Calculated properties

| Crystal | Symmetry | Case | Method | Remark | Result | expt. |
|---|---|---|---|---|---|---|
| V4CN3 | Pm-3m | at 7.5 GPa | PET-OMat-S (machine-learned potential) | - | isotropic shear modulus μ (Hill approximation) 154.1 GPa; Hill-averaged Young's modulus 401.6 GPa; elastic stiffness c11 657.1 GPa; elastic stiffness c12 180.5 GPa; elastic stiffness c44 114.3 GPa; polycrystalline Poisson's ratio ν (Hill average) 0.303 | - |
| corundum-type Ti2O3 | - | - | DFT-PBEsol | - | average volume per atom 10.2 Å³/atom | volume 10.53 Å³/atom (diffraction) |
| MoWCd2O8 | P2 | +2.4% uniaxial strain along [001] | DFT-PBEsol | - | average volume per atom 12.5 Å³/atom | - |
| SnHfO4 | P21212 | - | MACE-MPA-0+D3(BJ) (machine-learned potential) | - | formation energy -2.82 eV/atom | - |
| Ga2O3 | R-3 | - | MS2 | doubtful: it includes the strain energy of another functional's geometry | formation energy -1.82 eV/atom | Ga2O3 (β, monoclinic, C2/m): formation enthalpy -1089.1 kJ/mol |
| willemite-II Si3N4 | - | - | DFT-r2SCAN | - | lowest ω_opt(Γ) (< 0 if imaginary) 290.8 cm⁻¹; relative permittivity εr (electronic contribution, averaged over directions) 4.374 | Si3N4 (phase not stated): electronic permittivity 4 |
| ScLaO3 | I4/mcm | at 5 GPa | DFT-PBEsol | - | average volume per atom 12.6 Å³/atom | ScLaO3 (Pnma) at ambient pressure: volume 13.31 Å³/atom (diffraction) |
| Ca2CdCuS4 | P4/mmm | - | DFT-PBE | - | near-Fermi-level density of states (DOS, window half-width ≈ 0.2 eV) 0.334 states/eV per atom | - |
| ordered In0.25Ga0.75Se | P3m1 | - | PBEsol+D3(BJ) | doubtful: it includes the strain energy of another functional's geometry | formation energy -0.48 eV/atom | - |
| ordered Sn0.25Si0.75C | P3m1 | +3% biaxial strain in the (0001) plane | HSE06@PBE | - | calculated bandgap energy 2.13 eV | - |
| SnNbBa2O6 | P4/mmm | - | DFT-PBE | doubtful: the k-mesh, or the interpolation on it, may be too coarse | near-Fermi-level density of states (DOS, window half-width ≈ 0.2 eV) 0.249 states/eV per atom | - |
| Hf2RuNb2N5 | R3m | on the lattice of Hf2ZrNb2N5 | DFT-PBEsol | - | calculated bandgap energy 0.00 eV | - |
| CdZnS2 | P3m1 | - | mBJ | - | hole effective mass (harmonic mean over directions) 0.849 m_0 | - |
| Zn2CdSe3 | P3m1 | +1.5% uniaxial strain along [11-20], other dimensions held | PBE0@PBE | - | calculated smallest direct gap 2.361 eV | - |
| In3Na | Pm-3m | - | PET-MAD-S 1.6 (machine-learned potential) | - | formation energy -0.17 eV/atom | - |
| TiAlPbLaO6 | P42/mmc | -3% biaxial strain in the (001) plane | mBJ | doubtful: the result may have an error that comes from the set-up or the analysis | me* 2.32 m_0 | - |